We ran GGA-PBEsol on a neutral indium vacancy defect (site 3 of 3) in ordered In0.5Ga0.5As (P3m1) (36 atoms/cell) (remark: doubtful: the moment doesn't fit the electron count, so bands are partly filled on this k-mesh) and found that its net spin magnetisation per cell is 0.556 Bohr magnetons and its largest atomic spin magnetic moment is 0.113 Bohr magnetons.
When iron at the niobium position in NbS3TeW (P3m1) (on 1 of 4 sublattice sites) is calculated with DFT-LDA (remark: doubtful: it includes the strain energy of another functional's geometry), the substitution energy E_sub is 0.69 eV.
When CSnTeZn (R3m) is calculated with PBE+D3 (remark: doubtful: it includes the strain energy of another functional's geometry), the ΔE_f is 0.38 eV/atom.
We ran PBE+D3(BJ) on a 2D sheet of bismuth(III) telluride (R-3m) (1L) and found that its valence band maximum below the vacuum level is 5.37 eV. In the lab, Bi2Te3 (R-3m) shows an ionisation energy of 5.3 eV (photoemission threshold).
When a neutral Mo vacancy (site 2 of 3) in WMo3S8 (Pmm2) (24-atom cell) is calculated with PBE+D3(BJ) (remark: doubtful: the moment doesn't fit the electron count, so bands are partly filled on this k-mesh), the net spin magnetisation per cell is 1.813 Bohr magnetons and the largest atomic spin magnetic moment is 0.237 Bohr magnetons.
When GeN4Si2(0 1 0) (P2_1/m) (7.5 Å thick) is calculated with GGA-PBE, the specific surface energy is 2.39 J/m².
When ScAgP2S6 (P-31c) is calculated with PBE+D3(BJ), the cell length a is 6.120 Å, the unit-cell parameter c is 12.64 Å, the D_calc is 3.296 g/cm³, the mean distance to the closest neighbouring atom is 2.162 Å and the average spacing between adjacent layers is 6.323 Å. Measurements on it find a = 6.174, c = 12.897 Å (diffraction).
We ran GGA-PBE on Nb substituting for Hf in HfWCN (P3m1) (1 in 9) and found that its substitution energy E_sub is 0.06 eV.
When a 2D sheet of molybdenum(VI) oxide-II (P2_1/m) (2 layers thick) is calculated with WC, the valence band maximum below the vacuum level is 8.44 eV. Experimentally, MoO3 (Pnma) has an ionisation energy of 9.5 eV.
We ran r2SCAN meta-GGA on the (010) surface of Ta2AsP (Imm2) (3.4 Å film) (remark: doubtful: it includes the strain energy of another functional's geometry) and found that its specific surface energy is 1.87 J/m².
We ran MACE-MPA-0 (machine-learned potential) on chlorine at the selenium position (next to 3 Nb) in MoNbSe4 (P-6m2) (on 1 of 16 sublattice sites) (remark: doubtful: it includes the strain energy of another functional's geometry) and found that its substitution energy E_sub is -0.89 eV.
When the (11-20) surface of wurtzite GaP (P63mc) (3.8 Å film) is calculated with rSCAN (remark: doubtful: it includes the strain energy of another functional's geometry), the specific surface energy is 0.67 J/m². Experimentally, GaP (zinc-blende, F-43m) has a surface energy of 1.9 J/m² ((110) face).
When Hg4TiGeSe8 (C2) is calculated with SevenNet-0 (machine-learned potential), the ΔE_f is -0.39 eV/atom.
We ran GGA-PBE on Te substituting for Sb in Al2PSb (P-4m2) (1 in 8) and found that its cell length a is 4.125 Å, its unit-cell parameter c is 5.890 Å, its mean distance between the dopant and its 4 nearest neighbours is 2.737 Å and its change in average atomic volume is -0.309 %.
We ran PBE+D3(BJ) on a 2D sheet of ordered Sn0.5Ge0.5S0.5Se1.5 (Cm) (2 layers thick) (remark: doubtful) and found that its conduction band minimum below the vacuum level is 5.65 eV.
We ran WC on the (001) surface of rock-salt TiC (Fm-3m) (10.7 Å film) and found that its work function Φ is 4.65 eV. Experimentally, it has a work function of 3.8 eV ((001) face, experiment quoted from Oshima et al.).
We ran PBEsol+D3 on ordered Mg0.25Zn0.75S0.5Se0.5(11-20) (P3m1) (8.0 Å thick) and found that its theoretical minimum vertical band gap is 2.564 eV.
We ran GGA-PBE on zirconium dioxide(1 0 0) (P4_2/nmc) (10.8 Å thick) (remark: doubtful: it includes the strain energy of another functional's geometry) and found that its specific surface energy is 1.04 J/m². When ZrO2 (tetragonal, P42/nmc) is measured, the mean surface energy is 0.9 J/m² (nanostructure, surface enthalpy, nanocrystalline samples, area from XRD crystallite size, oxide melt solution calorimetry).
We ran GGA-PBEsol on the (11-20) surface of CdZnS2 (P3m1) (5.9 Å film) and found that its mean distance to the closest neighbouring atom is 2.325 Å, its height difference between the highest and lowest nuclei in the film is 4.391 Å and its minimum atomic pair distance r_min is 2.241 Å.
When TaTi (Cmmm) is calculated with GGA-PBEsol, the cell length a is 3.231 Å, the cell parameter along the b axis is 4.596 Å, the unit-cell parameter c is 4.595 Å, the D_calc is 11.14 g/cm³, the mean distance to the closest neighbouring atom is 2.809 Å and the minimum atomic pair distance r_min is 2.809 Å.
When HfRe2(10-10) (P6_3/mmc) (9.0 Å thick) is calculated with optB88-vdW, the density of states within about 0.2 eV of the Fermi energy is 0.972 states/eV per atom.
We ran HSE06 hybrid DFT on the (11-20) surface of wurtzite CuCl (P63mc) (9.3 Å film) and found that its valence band maximum below the vacuum level is 6.38 eV.
We ran r2SCAN meta-GGA on lead at the bismuth position in a sheet of Bi2GeTe4 (in-plane biaxial strain ε = +1%, substitution fraction 1/8) (remark: doubtful: the moment doesn't fit the electron count, so bands are partly filled on this k-mesh) and found that its net spin magnetisation per cell is 0.778 Bohr magnetons and its largest atomic spin magnetic moment is 0.061 Bohr magnetons.
We ran GGA-PBEsol on Al2NiRu(1 1 0) (P4/mmm) (6.3 Å thick) and found that its specific surface energy is 2.17 J/m².
When Ge2Sb4Se3Te5 (Cm) is calculated with rev-vdW-DF2, the ΔE_f is -0.15 eV/atom.
When palladium monosilicide(0 0 1) (P2_13) (9.8 Å thick) is calculated with GGA-PBEsol, the work function Φ is 4.68 eV.
We ran r2SCAN meta-GGA on ordered In0.4Ga0.4Al0.2P0.2As0.8 (Cm) and found that its ΔE_f is -0.46 eV/atom.
When ordered ScTa0.5Nb0.5O4 (Immm) is calculated with MACE-MPA-0+D3(BJ) (machine-learned potential), the volume per atom is 12.0 Å³/atom.
When the (010) surface of TiRuO4 (Cmmm) (9.9 Å film) is calculated with GGA-PBEsol (remark: doubtful), the work function Φ is 5.56 eV.
We ran GLLB-SC on low cristobalite (silicon dioxide) and found that its theoretical E_gap is 9.74 eV. Experiment gives SiO2 (amorphous, fused silica) a band gap of 9.0 eV (298 K).
When a 2D sheet of ε-indium monoselenide (P-6m2) (1L) is calculated with PBE+D3(BJ), the conduction band minimum below the vacuum level is 4.37 eV. As measured, InSe (layered, R3m) has an electron affinity of 4.45 eV (few layers).
When a neutral yttrium-on-scandium antisite defect (site 1 of 2) in AlN4Sc2Y (P2/m) (32 atoms/cell) is calculated with GGA-PBE, the theoretical widest band gap in the vicinity of the Fermi level is 0.245 eV.